DFT results

Formula  Space group  Case  Theory  Remark  Result  experiment
Hf<sub>6</sub>C  P-31m  -  PET-MAD-S 1.6 (machine-learned potential)  -  volume 20 Å³/atom  -
SrIr<sub>2</sub>O<sub>6</sub>  P-31m  -  DFT-PBEsol  -  formation energy -1.3 eV/atom  -
PdAuAgIn  Pmmm  -  PET-OMat-S (machine-learned potential)  without LO-TO splitting  highest zone-center phonon 155 cm-1  -
AgAlTe<sub>2</sub>  R-3m  -  DFT (r2SCAN)  -  formation energy -0.3 eV/atom  -
YMoO<sub>3</sub>  Pnma  +2.4% uniaxial strain parallel to [001]  DFT (LDA)  not the ground state  magnetic moment 0.2 μB/atom  -
BeZnTe<sub>2</sub>  Pmc2<sub>1</sub>  -  GW (G₀W₀@r²SCAN)  -  theoretical smallest direct gap 3.014 eV  -
Ca<sub>2</sub>ZnY  P4mm  -  DFT (r2SCAN)  -  formation energy -0.1 eV/atom  -
Ir2In2B  Immm  at 3 GPa  DFT-PBEsol  without LO-TO splitting  highest zone-center phonon 641 cm-1  -
CaLaRu<sub>2</sub>Sn<sub>2</sub>  P4mm  -  mBEEF  -  formation energy -0.6 eV/atom  -
delafossite CuAlO<sub>2</sub>  R-3m  -  DFT (r2SCAN)  -  lattice constant a 2.843 Å; lattice constant c 16.97 Å; density 5.137 g/cm³; mean distance to the nearest neighbour 1.875 Å; mean distance from Cu to its 2 nearest neighbours 1.866 Å  a = 2.856, c = 16.94 Å (295 K, powder X-ray diffraction), density = 5.104 g/cm³ (rhombohedral, X-ray)
Ir<sub>2</sub>NiCuAl<sub>4</sub>  Cmmm  -  HISS  -  volume 13 Å³/atom  -
Ba2SnPbO6  C2/m  -  DFT-PBEsol  without LO-TO splitting  highest zone-center phonon 661 cm-1  -
Tl<sub>4</sub>AgBr<sub>3</sub>I<sub>2</sub>  C2/m  in the Tl<sub>4</sub>InBr<sub>3</sub>I<sub>2</sub> lattice  DFT-PBEsol  without LO-TO splitting  highest zone-center phonon 111 cm-1  -
Cd<sub>3</sub>Zn<sub>2</sub>Se<sub>2</sub>Te<sub>3</sub>  Imm2  (010) in-plane biaxial strain of -1%  hybrid DFT (HSE06)  -  longest distance from Te to its first shell of neighbours 2.799 Å; strain normal to the (010) plane 0.871 %  -
hexagonal Mn<sub>3</sub>Ge  -  (0001) in-plane biaxial strain of +0.8%  DFT (r2SCAN)  -  lattice constant a 5.497 Å; lattice constant c 4.373 Å; density 6.891 g/cm³; mean distance to the nearest neighbour 2.690 Å; shortest distance from Mn to its first shell of neighbours 2.690 Å; longest distance from Mn to its first shell of neighbours 2.783 Å  unstrained Mn3Ge (hexagonal DO19, P63/mmc): a = 5.36, c = 4.32 Å
Ir<sub>2</sub>PdLi<sub>3</sub>  Cmmm  in the Ir<sub>2</sub>PdZn<sub>3</sub> lattice  DFT (LDA)  -  density of states within about 0.2 eV of the Fermi level 0.903 states/eV per atom  -
Zr<sub>4</sub>CoAg  P4/mmm  -  DFT-PBEsol  -  magnetic moment 0.1 μB/atom  -
Mg<sub>5</sub>ZnTe<sub>6</sub>  P-31m  -2% uniaxial strain parallel to [0001]  r²SCAN+rVV10  -  volume 25 Å³/atom  -
TiIr<sub>2</sub>Cu  P4/mmm  -  DFT (r2SCAN)  -  resistivity times mean free path, ρλ (in the basal plane) 8.052 10⁻¹⁶ Ω m²; resistivity times mean free path, ρλ (along c) 14.13 10⁻¹⁶ Ω m²  -
zinc-blende BeTe  -  -1% uniaxial strain parallel to [001]  hybrid DFT (HSE06)  -  theoretical band gap 2.6 eV  unstrained BeTe (zinc blende, F-43m): band gap = 2.8 eV (300 K, indirect, optical reflection)
NaSrAlH<sub>6</sub>  F-43m  -  OFR2  -  formation energy -0.4 eV/atom  -
CsZnSb  R3m  -  DFT (LDA)  -  elastic constant C13 6.10 GPa; elastic constant C33 46.98 GPa; elastic constant C44 1.99 GPa; Poisson's ratio (Hill average) 0.341  -
Mg<sub>2</sub>GaBiO<sub>6</sub>  R3  (10-10) in-plane biaxial strain of -4.5%  r²SCAN+D4  -  theoretical smallest direct gap 2.071 eV  -
Ga<sub>3</sub>InAs<sub>2</sub>Sb<sub>2</sub>  Pmm2  -  DFT (LDA)  -  lowest optical phonon at the zone centre (negative if imaginary) 41.41 cm⁻¹  -
L21 NbFe<sub>2</sub>Al  -  (110) in-plane biaxial strain of +2%  OFR2  -  volume 13 Å³/atom  -
K<sub>2</sub>BaO<sub>2</sub>  P-3m1  -  B3PW91  -  theoretical smallest direct gap 4.110 eV  -
La2PtCu  Amm2  -  MACE-MPA-0 (machine-learned potential)  -  formation energy -0.7 eV/atom  -
Hf<sub>2</sub>RuZn  P4/mmm  -  DFT (r2SCAN)  -  density 12.55 g/cm³; mean distance to the nearest neighbour 2.811 Å; lattice constant a 3.231 Å; lattice constant c 6.634 Å; mean distance from the Hf site to its 14 nearest neighbours 3.011 Å  -
TiZrS<sub>3</sub>Se  Cm  -  vdW-DF-cx+SOC  doubtful: the gap is so narrow that the bands may be crossed or inverted  theoretical band gap 0.1 eV  -
InSeH  P1  -  rev-vdW-DF2  without LO-TO splitting  highest zone-center phonon 4612 cm-1  -
L12 Ni3Pd  Pm-3m  -  MGGAC  -  magnetic moment 0.7 μB/atom  Ni0.75Pd0.25 (alloy, Fm-3m): saturation moment per atom = 0.59 μB
Zn2STe  R3m  -  vdW-DF-C09  -  theoretical smallest direct gap 0.271 eV  -